When boron on the carbon site (B$_{C}$) in tetragonal HgFeC$_4$N$_4$S$_4$ (I$\bar{4}$) (12.5% B) is calculated with r²SCAN, the computed widest band gap in the vicinity of the Fermi level is 1.117 eV and the computed highest occupied to lowest unoccupied eigenvalue gap is 0.132 eV.
When nitrogen on the oxygen site (N$_{O}$) (next to 1 Ge and 2 Zr) in orthorhombic Zr$_2$TiGeO$_8$ (Cmmm) (1 in 32) is calculated with HSE, the computed widest band gap in the vicinity of the Fermi level is 2.555 eV, the computed highest occupied to lowest unoccupied eigenvalue gap is 2.555 eV, the total spin magnetic moment of the cell is 1 μB and the maximum spin magnetic moment on a single atom is 0.670 μB.
We ran HSE on tantalum on the germanium site (Ta$_{Ge}$) in alpha-PbO2-type germanium(IV) oxide (Pbcn) (12.5% Ta) and found that its computed widest band gap in the vicinity of the Fermi level is 3.786 eV and its computed highest occupied to lowest unoccupied eigenvalue gap is 0.000 eV. Experimentally, undoped GeO2 (amorphous) has an optical gap of 5.63 eV.
We ran HSE on cubic aluminium orthovanadate (F$\bar{4}$3m) and found that its computed widest band gap in the vicinity of the Fermi level is 5.056 eV and its computed highest occupied to lowest unoccupied eigenvalue gap is 5.056 eV.
When As substituting for N (site 2 of 2) in In3NP2 (Cm) (1 in 6) is calculated with HISS, the computed widest band gap in the vicinity of the Fermi level is 0.711 eV and the computed highest occupied to lowest unoccupied eigenvalue gap is 0.711 eV.
We ran MS2 on strontium on the potassium site (Sr$_{K}$) in rhombohedral KRhSe$_2$ (R$\bar{3}$m) (1 in 7) and found that its computed widest band gap in the vicinity of the Fermi level is 1.208 eV and its computed highest occupied to lowest unoccupied eigenvalue gap is 0.000 eV.
We ran HISS on a neutral cesium vacancy (V$_{Cs}$) (14-fold site) in tetragonal Cs$_2$Sr$_2$AsSb (P4mm) (24-atom cell) (remark: doubtful: the k-mesh, or the interpolation on it, may be too coarse) and found that its computed widest band gap in the vicinity of the Fermi level is 1.712 eV.
We ran r²SCAN on CsTe4 (P21/c) and found that its computed widest band gap in the vicinity of the Fermi level is 0.732 eV and its computed highest occupied to lowest unoccupied eigenvalue gap is 0.732 eV.
When magnesium on the gallium site (Mg$_{Ga}$) in orthorhombic ScZnGaO$_4$ (Imma) (1 in 4) is calculated with LDA, the computed widest band gap in the vicinity of the Fermi level is 2.954 eV and the computed highest occupied to lowest unoccupied eigenvalue gap is 0.000 eV.
When antimony on the titanium site (Sb$_{Ti}$) in pseudobrookite magnesium dititanate (1 in 12) is calculated with HSE (remark: doubtful: a hybrid seldom loses a moment, so this one has probably kept a false state from its start), the computed widest band gap in the vicinity of the Fermi level is 4.471 eV, the computed highest occupied to lowest unoccupied eigenvalue gap is 0.000 eV, the total spin magnetic moment of the cell is 0.000 μB and the maximum spin magnetic moment on a single atom is 0.001 μB. Experimentally, undoped MgTi2O5 (Cmcm) has a band gap of 3.6 eV (298 K).
We ran WC on orthorhombic cesium octahydridotriborate (Cmcm) and found that its computed widest band gap in the vicinity of the Fermi level is 5.723 eV and its computed highest occupied to lowest unoccupied eigenvalue gap is 5.723 eV.
We ran LDA on monoclinic Na$_3$Mg$_2$BiO$_6$ (C2/m) and found that its computed widest band gap in the vicinity of the Fermi level is 2.708 eV and its computed highest occupied to lowest unoccupied eigenvalue gap is 1.979 eV.
When Fe substituting for Cu in Mg5CuO6 (C2/m) (1 in 4) is calculated with GGA-PBEsol, the computed widest band gap in the vicinity of the Fermi level is 1.258 eV and the computed highest occupied to lowest unoccupied eigenvalue gap is 0.000 eV.
When the neutral lithium interstitial (Li$_{i}$) in tetragonal Cs$_3$CoCl$_5$ (I4/mcm) (36-atom cell) is calculated with BEEF-vdW, the computed widest band gap in the vicinity of the Fermi level is 0.798 eV and the computed highest occupied to lowest unoccupied eigenvalue gap is 0.000 eV.
We ran r2SCAN0 on Ni substituting for B in BN (F-43m) (1 in 27) (remark: doubtful) and found that its computed widest band gap in the vicinity of the Fermi level is 3.512 eV. Measurements on undoped BN (cubic, F-43m) find a band gap of 6.2 eV (indirect).
We ran GGA-PBEsol on a neutral Br-on-As antisite in Zn3AsBr2I (Pm) (28-atom cell) and found that its computed widest band gap in the vicinity of the Fermi level is 0.844 eV and its computed highest occupied to lowest unoccupied eigenvalue gap is 0.844 eV.
We ran HSE06+D3(BJ) on BiSbOS2 (P4/nmm) and found that its computed widest band gap in the vicinity of the Fermi level is 0.516 eV and its computed highest occupied to lowest unoccupied eigenvalue gap is 0.516 eV.
We ran CAM-B3LYP on tetragonal BaMgO$_2$ (P4/nmm) and found that its computed widest band gap in the vicinity of the Fermi level is 7.353 eV and its computed highest occupied to lowest unoccupied eigenvalue gap is 7.353 eV.
We ran DD-r2SCANH on mercury on the cadmium site (Hg$_{Cd}$) (next to 3 S and 1 Se) in rhombohedral Cd$_6$S$_4$SeTe (R3) (1 in 12) and found that its computed widest band gap in the vicinity of the Fermi level is 1.924 eV and its computed highest occupied to lowest unoccupied eigenvalue gap is 1.924 eV.
We ran PBE0 on Ga4Al3Sb7 (P1) and found that its computed widest band gap in the vicinity of the Fermi level is 1.871 eV and its computed highest occupied to lowest unoccupied eigenvalue gap is 1.871 eV.
When monoclinic Sc$_2$GaAl$_5$N$_8$ (Cm) is calculated with HSE, the computed widest band gap in the vicinity of the Fermi level is 4.763 eV and the computed highest occupied to lowest unoccupied eigenvalue gap is 4.763 eV.
When orthorhombic InGa$_3$Al$_2$N$_6$ (C222) is calculated with LDA, the computed widest band gap in the vicinity of the Fermi level is 1.983 eV and the computed highest occupied to lowest unoccupied eigenvalue gap is 1.983 eV.
When a neutral Sn-on-Te antisite (next to 1 Ca, 3 Pb and 2 Sn) in CaPb2SnTe4 (P2/m) (32-atom cell) is calculated with N12, the computed widest band gap in the vicinity of the Fermi level is 0.493 eV and the computed highest occupied to lowest unoccupied eigenvalue gap is 0.000 eV.
When triclinic Lu$_4$Hf$_3$O$_{12}$ (P$\bar{1}$) is calculated with r²SCAN, the computed widest band gap in the vicinity of the Fermi level is 5.041 eV and the computed highest occupied to lowest unoccupied eigenvalue gap is 5.041 eV.
We ran GW (G₀W₀@HSE06) on lithium niobite (LiNbO$_2$) and found that its computed widest band gap in the vicinity of the Fermi level is 2.763 eV and its computed highest occupied to lowest unoccupied eigenvalue gap is 2.763 eV.
We ran DD-r2SCANH on orthorhombic WMoS$_2$Se$_2$ (Pmn2$_1$) and found that its computed widest band gap in the vicinity of the Fermi level is 1.482 eV and its computed highest occupied to lowest unoccupied eigenvalue gap is 1.482 eV. In the lab, WMoS2Se2 (alloy, P63/mmc) shows an optical gap of 1.74 eV (nanostructure, UV-Vis absorbance).
When niobium on the indium site (Nb$_{In}$) in delafossite copper indium oxide (25% Nb) is calculated with r²SCAN (remark: doubtful: the moment doesn't fit the electron count, so bands are partly filled on this k-mesh), the computed widest band gap in the vicinity of the Fermi level is 0.674 eV and the computed highest occupied to lowest unoccupied eigenvalue gap is 0.000 eV.
We ran HSE on trigonal Ba$_3$Sc$_2$WO$_9$ (P$\bar{3}$m1) and found that its computed widest band gap in the vicinity of the Fermi level is 3.867 eV and its computed highest occupied to lowest unoccupied eigenvalue gap is 3.867 eV.
We ran MN12-SX on selenium on the germanium site (Se$_{Ge}$) in tetragonal magnesium germanium diphosphide (I$\bar{4}$2d) (25% Se) and found that its computed widest band gap in the vicinity of the Fermi level is 0.492 eV and its computed highest occupied to lowest unoccupied eigenvalue gap is 0.492 eV. In experiments on undoped MgGeP2 (sphalerite, F-43m), the band gap is 2.0 eV.
We ran r2SCAN+D3(BJ) on selenium on the tellurium site (Se$_{Te}$) in rhombohedral RhTe$_6$Br$_3$ (R$\bar{3}$c) (4.17% Se) and found that its computed widest band gap in the vicinity of the Fermi level is 1.311 eV and its computed highest occupied to lowest unoccupied eigenvalue gap is 1.311 eV.
When iron on the indium site (Fe$_{In}$) in indium monophosphide (1 in 16) is calculated with DSH, the computed widest band gap in the vicinity of the Fermi level is 1.536 eV, the computed highest occupied to lowest unoccupied eigenvalue gap is 1.536 eV, the total spin magnetic moment of the cell is 5 μB and the maximum spin magnetic moment on a single atom is 4.234 μB. Experiment gives undoped InP (F-43m) a band gap of 1.34 eV (298 K).
When arsenic on the titanium site (As$_{Ti}$) in rutile (titanium(IV) oxide) (1 in 16) is calculated with HSE, the computed widest band gap in the vicinity of the Fermi level is 3.053 eV and the computed highest occupied to lowest unoccupied eigenvalue gap is 0.000 eV. When undoped TiO2 (rutile, P42/mnm) is measured, the band gap is 3.0 eV (direct).